CrN (P63mc), with the lattice vectors of MoN | PBEsol (remark: doubtful; without LO-TO splitting) | highest-frequency Γ mode without LO–TO splitting 585 1/cm [experiment: CrN (Fm-3m): highest zone-centre phonon = 403 cm⁻¹ (film, 300 K, far-infrared ellipsometry)]
Cu4PdSb (F-43m) | HSE06 (remark: without LO-TO splitting) | highest-frequency Γ mode without LO–TO splitting 311 1/cm
CaMnCr4Se8 (F-43m), +0.5% uniaxial strain along [111] | HSE06 (remark: without LO-TO splitting) | highest-frequency Γ mode without LO–TO splitting 290 1/cm
NbTaSiGe (Pmm2) | PBEsol (remark: without LO-TO splitting) | highest-frequency Γ mode without LO–TO splitting 375 1/cm